Computed values

Formula & Space group & Case & Theory & Result & experiment \\
\hline
monoclinic V5CrGa3N3 (vanadium chromium gallium nitride) & C2/m & - & r2SCAN+DMFT at 600 K & magnetic ions' share of the states at the poorer edge of the gap by DMFT, taken as 0 if there is no gap or a wide band sets it 0.00 % & - \\
spinel MgTi2S4 & - & double counting: fixed, bands: r2scan, kelvin: 600 & r2SCAN+DMFT at 600 K with a fixed double counting & magnetic ions' share of the states at the poorer edge of the gap by DMFT, taken as 0 if there is no gap or a wide band sets it 0.00 % & - \\
HgAuTe2 & C2/m & - & r2SCAN+rVV10 & magnetic moment 0.0 μB/atom & - \\
orthorhombic SrCa2In2N4 (strontium calcium indium nitride) & Cmmm & - & r²SCAN & volume 17 Å³/atom & - \\
Sc4PtGa3 & Amm2 & - & revTPSS & density 6.40 g/cm³; states at Fermi level 0.83 per eV per atom & - \\
rhombohedral Ca4VO5 (calcium vanadium oxide) & R-3m & - & r2SCANh & formation energy -3.1 eV/atom & - \\
fluorite-type SrCl2 & Fm-3m & - & HSE & calculated band gap 6.6 eV & band gap 7.5 eV (Cl K and L2) \\
cubic Li3In3Sn5 intermetallic & P-43m & - & HSEsol & density 5.51 g/cm³; energy above competing phases 12 meV/atom & - \\
orthorhombic Ti3WN6 (titanium tungsten nitride) & Fdd2 & - & r²SCAN & volume 11 Å³/atom & - \\
6H hexagonal perovskite BaOsO3 & - & - & r²SCAN & formation energy -1.9 eV/atom & - \\
orthorhombic ZnTa2O5 (zinc tantalum oxide) & Pmmm & - & r²SCAN & volume 14 Å³/atom & - \\
hexagonal Co2ZnSi (cobalt zinc silicide) & P-6m2 & (20-21) slab & r²SCAN & surface energy 1.7 J/m2 & - \\
hexagonal Mn6Si2B (20-21) & P-62m & - & r²SCAN & work function 4.1 eV & - \\
trigonal Sr2GeO3 & P-3 & - & r²SCAN & formation energy -2.5 eV/atom & - \\
orthorhombic Ba2BeP2 (barium beryllium phosphide) & Ibam & - & HSE & calculated band gap 1.1 eV & - \\
rhombohedral Ti2In2N (titanium indium nitride) & R-3m & - & r²SCAN & bulk modulus 113 GPa & - \\